Calculated properties

MS2 run on Re2C (P6_3/mmc) finished: E_f = 0.00 eV/atom
rev-vdW-DF2 run on Na2SO3 (P-3) finished: volume = 13.2 Å³ per atom; vs experiment: volume = 13.10 Å³/atom (diffraction)
DFT-HSE06 run on UAs2 (P4/nmm) finished: U spin moment = 1.94 μB; vs experiment: ordered moment = 1.6 μB (for U, 4.2 K)
DFT-r2SCAN run on Sr2SnS3F2 (Pnma) finished: E_f = -2.43 eV/atom
BLYP run on FeI2 (P-3m1) (remark: it relaxed far from the starting structure) finished: net magnetic moment μ = 1.33 μB per atom
PBE0 run on orthorhombic CuGeO3 finished: calculated Eg = 4.92 eV; vs experiment: optical gap = 3.5 eV (roughly, at an unstated temperature, from the absorption edge)
DFT (LDA) run on LiF finished: volume = 7.5 Å³ per atom; vs experiment: volume = 8.17 Å³/atom (diffraction)
HSE06 with spin-orbit coupling run on rock-salt AgF (Fm-3m), on the r2SCAN structure finished: calculated Eg = 1.31 eV; vs experiment: band gap = 2.8 eV (rocksalt, indirect)
r²SCAN+D4 run on K2WO4 (C2/m) finished: volume = 18.0 Å³ per atom; vs experiment: volume = 18.36 Å³/atom (diffraction)
rVV10 run on Fe2BP3O12 (P63/m) finished: E_f = -2.04 eV/atom
PBE+D3 run on D024 TiPd3 (P63/mmc) finished: volume = 14.5 Å³ per atom; vs experiment: TiPd3 (Pm-3m): volume = 13.94 Å³/atom (diffraction)
B3LYP run on In6S7 (P2_1/m), with r2SCAN cell and atomic positions finished: calculated Eg (direct) = 1.24 eV; vs experiment: band gap = 0.64 eV (single crystal, electrical conductivity and Hall coefficient against temperature)